Simulation summary

| Crystal | Symmetry | Case | lab value | Functional | Remark | top zone-centre optical mode [cm⁻¹] |
|---|---|---|---|---|---|---|
| SiHF3 | Cmc21 | at 4.5 GPa | - | r2SCAN+D3(BJ) | without LO-TO splitting | 2451 |
| K2ZnGeCl6 | R3, no. 146 | +3% equibiaxial strain in (10-10), other strain components zero | - | HSE | without LO-TO splitting | 343 |
| LaCoSi | I4_1md, no. 109 | - | - | r²SCAN | without LO-TO splitting | 310 |
| PbCl2 | P21/m | - | - | vdW-DF2 | without LO-TO splitting | 186 |
| Pb4SnTe5 | R-3m, no. 166 | -3% equibiaxial strain in (0001), other strain components zero | - | MACE-MPA-0 (machine-learned potential) | without LO-TO splitting | 147 |
| PbSnTe2 | R3m, no. 160 | under uniaxial strain of +1.2% in the [1-100] direction | unstrained Pb0.5Sn0.5Te (alloy, cubic rocksalt, Fm-3m): highest zone-centre phonon = 29.04 cm⁻¹ (5 K, inelastic neutron scattering) | HSE | without LO-TO splitting | 138 |
| KPd2P2 | I4/mmm, no. 139 | - | - | HSE | without LO-TO splitting | 291 |
| Mg2Zn3SSe4 | R3m | -0.8% biaxial strain in the (10-10) plane | - | PET-OMat-S (machine-learned potential) | without LO-TO splitting | 328 |
| BaCa2Ag | P4/mmm, no. 123 | - | - | HSE | without LO-TO splitting | 149 |
| yttrium zirconate | C2/m, no. 12 | - | - | GGA-PBEsol | without LO-TO splitting | 825 |
| MnPd7 | Fm-3m, no. 225 | - | - | MACE-MPA-0 (machine-learned potential) | not the ground state; without LO-TO splitting | 210 |
| platinum ditelluride | Pa-3, no. 205 | - | - | GGA-PBEsol | without LO-TO splitting | 160 |